First-principles data

compound  symmetry  theory  K$_0$ [GPa]  experimental value
tetragonal KNaHI  P4mm  PBE  12  -
NbN  Fm-3m  WC  326  bulk modulus 292 GPa (single crystal, from measured single-crystal elastic constants)
orthorhombic In$_2$AlPAs$_2$  Imm2  PET-MAD-S 1.6 (machine-learned potential)  63  -
cubic gallium arsenide  -  PBEsol+D3  71  bulk modulus 75 GPa (cubic)
monoclinic LiPSe$_2$  Cc  PET-OMat-S (machine-learned potential)  17  -
rhombohedral Sn$_3$Ge$_3$N$_8$  R3  PET-MAD-S 1.6 (machine-learned potential)  150  -
hexagonal Ti$_2$V  P-6m2  SevenNet-0 (machine-learned potential)  114  -
cubic WO$_2$ (tungsten dioxide)  Fm-3m  PBE+D3(BJ)  310  -